First-principles data

Within PBEsol+U, intermetallic ErZrCo₂ (Fm3̄m) (+3% equibiaxial strain in (110)) (remark: doubtful: the cells may be in different spin or electronic states, so their differences needn't come from the stated change) is found to have a magnetization M of 0.99 Bohr magnetons per atom.
CsAgGeF6 (P312) was studied in PET-MAD-S 1.6 (machine-learned potential), where its C44 equals 11.35 GPa, its Poisson's ratio (Voigt–Reuss–Hill average) equals 0.406, its polycrystalline longitudinal sound velocity equals 2.918 km/s, its transverse elastic wave velocity in the polycrystal equals 1.160 km/s and its Debye characteristic temperature from elastic data equals 144.2 K.
Within WC, NpBr3 (P63/m) is found to have a largest local magnetic moment (spin contribution) of 3.813 Bohr magnetons.
InGa₄P₄Sb (Imm2) (-1% equibiaxial strain in (001)) was studied in DFT-r2SCAN, where its ΔE vs. the undeformed cell equals 1.783 meV atom⁻¹ and its mean in-plane stress (negative in compression) equals -1.243 GPa.
Within OFR2, Ag6InSb (I4/mmm) is found to have an atomic volume of 18.7 Å^3/atom.
Ag₂AlGaO₄ (silver aluminum gallium oxide) (P2/m) was studied in optB86b-vdW, where its calculated minimum vertical band gap equals 1.129 eV.
BaCu₄As₂ (barium copper arsenide) (R3̄m) (-0.8% equibiaxial strain in (0001)) was studied in DFT-HSE06, where its density of states within about 0.2 eV of the Fermi energy equals 0.141 states/eV per atom.
Within PET-OMat-S+D3(BJ) (machine-learned potential), TiSn₂S₃Se₃ (R3) (+1% uniaxial deformation along [112̄0]) is found to have an atomic volume of 23.0 Å^3/atom.
intermetallic ScCoZn (Imma) (-2% equibiaxial strain in (100)) was studied in SevenNet-0 (machine-learned potential), where its atomic volume equals 14.9 Å^3/atom.
Within PET-OMat-S (machine-learned potential), Zn3Sn2Se5 (I4/mmm) is found to have a lowest zone-center optical phonon frequency (negative if imaginary) of -93.56 cm-1.
Within r2SCAN+SOC, Ga4AlN3As2 (Cm) is found to have a density of states within about 0.2 eV of the Fermi energy of 0.030 states/eV per atom.
PbGeBr₄ (C2/m) was studied in r2SCAN+rVV10, where its electron band mass equals 0.39 m0.
Within DFT-HSE06, AgIn₂F₇ (silver indium fluoride) (R3̄m) (-1.5% uniaxial deformation along [0001]) is found to have a mean transverse normal strain of 0.359 %.
intermetallic TiCo₂Al₅ (P2/m) was studied in r2SCAN+rVV10, where its density of states within about 0.2 eV of the Fermi energy equals 0.530 states/eV per atom.
Ba₂OTe (P4/nmm) was studied in optB86b-vdW, where its atomic volume equals 31.5 Å^3/atom. Measurements on it find a volume of 31.49 Å³/atom (200 K, diffraction).
AlGeS₃ (P3̄1m) was studied in PET-OMAD-S+D3(BJ) (machine-learned potential), where its atomic volume equals 18.9 Å^3/atom.
Cs2NaGaBr6 (Fm-3m) was studied in PET-MAD-S 1.6+D3(BJ) (machine-learned potential), where its polycrystalline longitudinal sound velocity equals 2.968 km/s, its transverse elastic wave velocity in the polycrystal equals 1.722 km/s and its Debye characteristic temperature from elastic data equals 179.7 K.
Within DFT-PBEsol, CoNiAs (cobalt nickel arsenide) (F4̄3m) is found to have a formation energy per atom of -0.22 eV per atom.
Within vdW-DF-C09, CdRhCl6 (R-3) is found to have an atomic volume of 20.9 Å^3/atom.
Within DD-r2SCANH, Rb5RhSO2 (P4/mmm) is found to have a largest local magnetic moment (spin contribution) of 1.540 Bohr magnetons.
Pb₃Sn₃Se₅Te (C2/m) was studied in DFT-r2SCAN, where its lattice parameter along the a axis equals 13.77 Å, its cell length b equals 6.183 Å, its c equals 8.709 Å, its mass density equals 7.080 g/cm³, its average nearest-neighbor distance equals 3.045 Å and its angle between the a and c axes of the conventional cell equals 108.3 degrees.
BaSn₃S₄ (barium tin sulfide) (Cmmm) was studied in PET-OMat-S (machine-learned potential) (remark: without LO-TO splitting), where its highest optical phonon frequency at Γ equals 241 cm-1.
Within DFT (LDA), Ag₂GeS₃ (Cc) (-1.5% equibiaxial strain in (001)) is found to have an electron band mass of 0.09 m0.
NaO₂I (C2/c) was studied in DFT-r2SCAN, where its electron band mass equals 0.55 m0.